DFT results

Q: What does rVV10 give for MoSnS3Se (P3m1)?
A: The bulk modulus is 41 GPa.

Task: estimate the PBE+U result for Li2GdIn4 (Pnma).
Answer: magnetic moment 1.0 μB/atom

Task: estimate the PBE+rVV10L result for FeCo3Ni3Ge (P4mm).
Answer: density of states within about 0.2 eV of the Fermi level 0.909 states/eV per atom, spin polarisation near the Fermi level -39.97 % and largest spin moment on one atom 2.533 μB

Task: estimate the DFT-PBE result for VMo3Ge4Si4 (Imm2).
Answer: density of states within about 0.4 eV of the Fermi level 0.298 states/eV per atom

Task: estimate the DFT-PBEsol result for CuCd4As3 (P-6m2) (at 0.5 GPa).
Answer: change in volume -0.956 %

Task: estimate the DFT (r2SCAN) result for SnSiO4 (Cmmm) (on the lattice of SnGeO4).
Answer: shear modulus (Hill average) 111.5 GPa, Young's modulus (Hill average) 275.6 GPa, Poisson's ratio (Hill average) 0.236, longitudinal speed of sound in a polycrystal 7.698 km/s and transverse speed of sound in a polycrystal 4.526 km/s

Task: estimate the DFT-PBEsol result for cubic Rb2MnF6.
Answer: volume 17 Å³/atom
In experiments on Rb2MnF6 (Fm-3m), the volume is 16.64 Å³/atom (diffraction).

Task: estimate the DFT (r2SCAN) result for Ru2CuAl6 (C2/m) (+1.5% shear strain between [010] and [100]).
Answer: mean distance to the nearest neighbour 2.563 Å, shortest distance from Al to its first shell of neighbours 2.538 Å and longest distance from Al to its first shell of neighbours 3.178 Å

Task: estimate the MS2 result for RuC2 (Pmmn).
Answer: computed band gap 0.0 eV

Task: estimate the PBE+U result for Sm2CoO4 (Cmce).
Answer: volume 13 Å³/atom

Task: estimate the PW91 result for Pt2Ni2GeSi3 (Pm) (+1.5% uniaxial strain along [100]).
Answer: computed band gap 0.0 eV

Q: What does DFT (r2SCAN) give for MgSnAs2 (P3m1)?
A: The volume is 28 Å³/atom.

Q: What does TPSS give for Pb2SSe (P4/mmm) (+1% uniaxial strain along [001])?
A: The computed smallest direct gap is 0.341 eV.
Experimentally, unstrained PbS0.5Se0.5 (alloy, Fm-3m) has a band gap of 0.33 eV (300 K).

Task: estimate the WC result for PdNi2 (Immm) (+0.75% uniaxial strain along [001]).
Answer: magnetic moment 0.6 μB/atom

Q: What does DFT (r2SCAN) give for Ir2P (Fm-3m)?
A: The volume is 14 Å³/atom.
As measured, Ir2P (Fm-3m) has a volume of 14.19 Å³/atom (diffraction).

Q: What does DFT-PBEsol give for CdCoAsCl (R3m) (at 1 GPa)?
A: The density is 6.007 g/cm³, the mean distance to the nearest neighbour is 2.308 Å and the mean distance from the Co site to its 3 nearest neighbours is 2.204 Å.

Q: What does DFT-PBEsol give for Pt6STe5 (Cm) (+3.6% shear strain between [100] and [010])?
A: The mean distance to the nearest neighbour is 2.505 Å, the shortest distance from S to its first shell of neighbours is 2.342 Å and the longest distance from S to its first shell of neighbours is 2.344 Å.

Q: What does GFN1-xTB (tight binding) give for GaAlP2 (P3m1) (remark: without LO-TO splitting)?
A: The highest zone-center phonon is 370 cm-1.

Q: What does DFT-PBE give for CaHgF3 (R3c)?
A: The formation energy is -2.7 eV/atom.

Task: estimate the DFT-PBE result for SnS2 (Fd-3m) (+0.5% biaxial strain in the (001) plane).
Answer: computed band gap 1.2 eV
In the lab, unstrained SnS2 (P-3m1) shows a band gap of 2.34 eV (indirect absorption edge at 5-300 K).

Task: estimate the hybrid DFT (HSE06) result for 4H-SiC (+1.6% biaxial strain in the (11-20) plane).
Answer: computed band gap 3.0 eV
As measured, unstrained SiC (4H, P63mc) has a band gap of 3.2 eV (300 K).

Q: What does DFT (LDA) give for NaTl3Li4S4 (P-43m)?
A: The electron effective mass is 0.54 m_e.

Q: What does DFT-PBEsol give for PtZnSeTe (P4/mmm) (+2.4% uniaxial strain along [110])?
A: The density of states within about 0.2 eV of the Fermi level is 0.343 states/eV per atom, the mean Fermi velocity is 9.580 10⁵ m/s, the energy relative to the unstrained cell is 6.216 meV/atom and the uniaxial stress, positive in tension is 4.114 GPa.

Q: What does DFT-PBEsol give for InB5N3As3 (Cm)?
A: The volume is 12 Å³/atom.

Task: estimate the DFT-PBEsol result for Ca2HgB2O6 (R-3m).
Answer: computed smallest direct gap 1.216 eV

Task: estimate the rigid-ion Morse (force field) result for B-type Gd2O3.
Answer: volume 15 Å³/atom
Measurements on Gd2O3 (Ia-3) find a volume of 15.80 Å³/atom (293 K, diffraction).

Q: What does PET-MAD-S 1.6+D3(BJ) (machine-learned potential) give for Na4SrTe2F2 (P4/mmm)?
A: The formation energy is -1.8 eV/atom.

Q: What does DFT-PBE give for Ti4ZrSe10 (P-3m1) (on the lattice of Hf4ZrSe10) (remark: doubtful)?
A: The density of states within about 0.4 eV of the Fermi level is 0.306 states/eV per atom.

Q: What does DFT-PBEsol give for MgZnO2 (R3m) (+2.4% biaxial strain in the (0001) plane)?
A: The lattice constant a is 3.312 Å, the lattice constant c is 15.43 Å, the density is 4.136 g/cm³, the mean distance to the nearest neighbour is 1.982 Å, the shortest distance from Mg to its first shell of neighbours is 1.986 Å and the longest distance from Mg to its first shell of neighbours is 1.993 Å.

Task: estimate the DFT (LDA) result for Sc2GaN3 (I4/mmm) (on the lattice of Sc2InN3) (remark: without LO-TO splitting).
Answer: highest zone-center phonon 578 cm-1

Task: estimate the DFT-PBE result for Mn2CoGaN (P4/mmm).
Answer: magnetic moment 0.5 μB/atom

Task: estimate the DFT (LDA) result for IrHf2NbO8 (Cmm2) (+2.4% uniaxial strain along [100]).
Answer: longest distance from Hf to its first shell of neighbours 2.174 Å and mean transverse strain -0.353 %